Computed values

compound; symmetry; system; method; remark; result; expt.
Sc3GaO; Pm-3m; on the lattice of Sc3FeO; HSE; -; calculated band gap 0.00 eV; -
ordered Si0.5Sn0.5; #44; -4.5% strain along [001], no Poisson relaxation; SCAN+rVV10; -; "E_strain 16.53 meV per atom; uniaxial stress (tension positive) -4.251 GPa"; -
calcium vanadium oxide Ca2VO3; #71; -; r²SCAN; -; formation enthalpy -2.86 eV atom⁻¹; -
Ge2N2O; Cmc21; +3% uniaxial strain along [010]; r²SCAN; -; "length of lattice vector a 9.263 Å; lattice parameter b 5.948 Å; lattice constant c 5.114 Å; density 4.462 g/cm³; nearest-neighbor distance averaged over all atoms 1.783 Å; smallest first-neighbour distance of oxygen 1.758 Å"; Ge2N2O (Cmc21): a = 9.312, b = 5.755, c = 5.105 Å (time-of-flight neutron diffraction, on the paper's own axes)
magnesium cadmium zinc telluride Mg2CdZn2Te5; #160; -; PET-OMat-S (machine-learned potential); -; "lowest q = 0 optical phonon frequency ν_opt (minus sign if imaginary) 21.51 cm^-1; orientation-averaged phonon thermal conductivity at 300 K 4.039 W/m·K; κ_lat ⊥ c at 300 K 4.557 W/m·K; κl,avg (300 K, no isotope scattering) 4.138 W/m·K"; -
ZrIr2Pt; Cmmm; -; optB88-vdW; -; density of states N(E) averaged over approximately EF ± 0.4 eV 0.584 states/eV per atom; -
barium platinum phosphide Ba4PtP; #10; biaxially strained by +1% in the (010) plane; HSE; without LO-TO splitting; top zone-centre optical mode 204 cm^-1; -
magnesium zinc tungsten oxide MgZn2WO6; #146; -; HSE; -; average electron effective mass 1.38 m₀; -
Cu2ZnGeSeS3; Cm; -; GGA-PBEsol; doubtful: the gap is so narrow that the bands may be inverted; orientationally averaged effective hole mass (harmonic average) 0.161 m₀; -
lanthanum copper zinc silicide La2CuZnSi2; #187; -; MS2; doubtful: it includes the strain energy of another functional's geometry; formation enthalpy -0.56 eV atom⁻¹; -
Ba2MnZn2P2O2; #139; -; r²SCAN; -; "density of states N(E) averaged over approximately EF ± 0.2 eV 0.061 states/eV per atom; spin polarisation near the Fermi level 35.56 %; largest single-site spin moment (m_max) 4.132 μ_B"; -
AgBSe2; C2/m; -; HSE; -; calculated band gap 0.00 eV; -
ThOHF; #166; -; r²SCAN+D3(BJ); -; orientationally averaged effective hole mass (harmonic average) 1.221 m₀; -
Ba4Mg2CuAuSn4; #44; -; HSE12s; -; cell volume per atom 33.5 Å³ per atom; -
InAlPAs; #9; -; HSE; -; calculated band gap 2.07 eV; -
OsGa3; P42/mnm; -1.2% biaxial strain in the (001) plane; HSE; -; calculated band gap 1.18 eV; -
potassium calcium bismuth iodide KCaBiI6; #149; -; DD-RSH-CAM; -; calculated band gap 4.54 eV; -
Pd4Se; P-421c; -1% biaxial strain in the (001) plane; r²SCAN+SOC; -; cell volume per atom 15.7 Å³ per atom; -
intermetallic Nb3Mo5; #65; -; r²SCAN; -; "density 9.588 g/cm³; nearest-neighbor distance averaged over all atoms 2.767 Å; length of lattice vector a 6.403 Å; lattice parameter b 9.065 Å; lattice constant c 4.526 Å; mean distance between the niobium site and the 8 closest atoms 2.775 Å"; -
FeSi2; P4/mmm; -2.4% biaxial strain in the (001) plane; HISS; -; calculated band gap 0.00 eV; unstrained FeSi2 (β, Cmce): band gap = 0.85 eV (direct, approximate)
intermetallic Hf3Mg2; #166; -; vdW-DF-C09; -; cell volume per atom 20.9 Å³ per atom; -
ordered Ag2Sn0.75Ge0.25; #1; -; GGA-PBEsol; -; "density 9.616 g/cm³; nearest-neighbor distance averaged over all atoms 2.864 Å; length of lattice vector a 5.156 Å; lattice parameter b 6.724 Å; lattice constant c 7.244 Å; mean Sn–neighbor distance (12 nearest neighbors) 3.001 Å"; -
K2SiCl6; #225; -; GGA-PBEsol; -; average electron effective mass 0.53 m₀; -
lanthanum aluminum platinum germanide La2AlPtGe2; #7; -; r²SCAN; -; cell volume per atom 23.5 Å³ per atom; -
potassium niobium telluride KNbTe2; #187; -; r²SCAN; -; cell volume per atom 28.4 Å³ per atom; -
hafnium zirconium vanadium nitride Hf2ZrVN4; #156; -; r²SCAN; -; density of states N(E) averaged over approximately EF ± 0.2 eV 0.478 states/eV per atom; -
zinc-blende Si0.5Ge0.5; -; under +1.2% shear between [001] and [110]; r²SCAN; -; "lowest q = 0 optical phonon frequency ν_opt (minus sign if imaginary) 412.8 cm^-1; orientation-averaged phonon thermal conductivity at 300 K 130.3 W/m·K; κl,avg (300 K, no isotope scattering) 195.8 W/m·K"; -
Hg2Zn4S5Se; R3m; +2% biaxial strain in the (0001) plane; Stillinger-Weber (force field); -; cell volume per atom 22.4 Å³ per atom; -
potassium lanthanum titanium oxide KLaTi2O6; #12; +2% strain along [010], no Poisson relaxation; r²SCAN; -; "E_strain 3.757 meV per atom; uniaxial stress (tension positive) 3.515 GPa"; -
intermetallic Nb5In3; #65; -; PET-OMat-S (machine-learned potential); -; cell volume per atom 19.4 Å³ per atom; -
lithium hydride; #160; biaxially strained by -3% in the (0001) plane; TPSSh; -; "calculated minimum direct band gap 4.360 eV; E_strain 9.766 meV per atom; mean biaxial stress (tension positive) -4.427 GPa"; -
cesium scandium oxide CsScO2; #166; -; GGA-PBEsol; -; cell volume per atom 15.8 Å³ per atom; -